Computed values

| Compound | Symmetry | Case | Method | Remark | Result | experimental value |
|---|---|---|---|---|---|---|
| CaLa$_3$Rh$_4$O$_{14}$(100) surface | #51 | - | DFT-r2SCAN | - | surface energy 1.23 J/m2 | - |
| Cu3Au-type Mn$_3$Sb | - | - | DFT-r2SCAN | - | volume per atom 16.3 Å³ per atom | - |
| Cs$_2$MgSnCl$_6$ | #225 | temperature: 600, bands: hse06, carriers: holes, doping: 19 | strained cells' levels (r2SCAN, without spin-orbit coupling) | - | hole deformation potential 4.1 eV | - |
| Co$_4$PtGa$_5$ | #83 | gap: HSE06 | r2SCAN, with independent particles | - | thickness needed to block 193 nm light to OD 3 38 nm; refractive index n of the film at 193 nm 2.49; 193 nm k value of the film 2.67 | - |
| AgZn$_2$AuO$_4$(101) surface | #12 | - | DFT-r2SCAN | may be polar | surface energy 0.89 J/m2 | - |
| BaAg$_2$SiTe$_4$ | #121 | - | DFT-HSE06 | - | computed VBM–CBM gap 0.61 eV | - |
| BeTe (beryllium telluride) | #186 | (21$\bar{3}$0)-oriented surface | DFT-r2SCAN | - | surface energy 0.49 J/m2 | - |
| Nb3S4 | P63/m | - | DFT-r2SCAN | - | magnetic moment 0.00 μ_B/atom | - |
| (NO)F·4HF(12$\bar{1}$) surface | #9 | - | r2SCAN+rVV10 | - | surface energy 0.20 J/m2 | - |
| ordered In$_{0.5}$Al$_{0.5}$F$_2$ | #9 | - | DFT-r2SCAN | - | D$_{calc}$ 4.42 g/cm^3; energy above the lowest-energy combination of other phases 15 meV/atom; E$_{coh}$ 4.76 eV/atom | - |
| CuInS$_2$ (copper indium disulfide) | #65 | - | DFT-r2SCAN | - | E$_{form}$ -0.59 eV/atom | CuInS2 (I-42d): formation enthalpy -222 kJ/mol (give or take 0.034, from 902 to 1,110 K, by Knudsen-cell mass spectrometry) |
| Bi$_3$S$_4$Cl(100) surface | #12 | - | DFT-r2SCAN | - | IP 6.22 eV | - |
| ScTe (scandium monotelluride) | #187 | - | DFT-r2SCAN | - | volume per atom 25.7 Å³ per atom | ScTe (P63/mmc): volume 24.71 Å³/atom (293 K, diffraction) |
| AlSbSe$_3$ | #36 | - | r2SCAN+rVV10 | - | E$_{form}$ -0.61 eV/atom | - |
| P$_2$S$_3$ (diphosphorus trisulfide) | #14 | - | r2SCAN+rVV10 | - | magnetic moment 0.00 μ_B/atom | - |
| LiMg$_4$Pd$_4$GeSb$_3$ | #160 | - | r2SCAN+rVV10 | - | smallest principal plasma frequency 4.84 eV; maximum plasma frequency over all directions 4.85 eV; ω$_p$,a 4.84 eV; intraband plasma frequency for b-axis polarisation 4.84 eV; c-axis plasma frequency 4.85 eV; √⟨v_F²⟩ 7.36 10⁵ m/s | - |